Computed values

| compound | symmetry | theory | mean atomic volume [Å^3/atom] | measured |
|---|---|---|---|---|
| Sr4Ti3GeO12 | P4/m | r²SCAN | 11.7 | - |
| La4FeGa3O12 | P-1 | r²SCAN | 11.9 | - |
| calcium bismuth telluride Ca9Bi2Te6 | P2_1/c | r2SCAN+rVV10 | 33.2 | - |
| Mg2SbI | I-42d | r2SCAN+rVV10 | 35.5 | - |
| LiZn8GaSe2S8 | P2_1 | r2SCAN+rVV10 | 20.0 | - |
| Mn8Si2B3 | Pmmn | r²SCAN | 10.8 | - |
| Cs2AgCuTeS | P2/m | HSE06+D3 | 27.7 | - |
| magnesium zinc nitride Mg8ZnN6 | P6_3/mcm | r²SCAN | 12.4 | - |
| InBr | Cmcm | HSE06+D3 | 30.7 | volume = 32.67 Å³/atom (diffraction) |
| TiW2C3 | P63/mmc | GGA-PBEsol | 10.0 | - |
| MgGe4Te2 | R-3m | r2SCAN+rVV10 | 26.2 | - |
| nickel manganese fluoride NiMnF8 | I-4 | r2SCAN+rVV10 | 11.0 | - |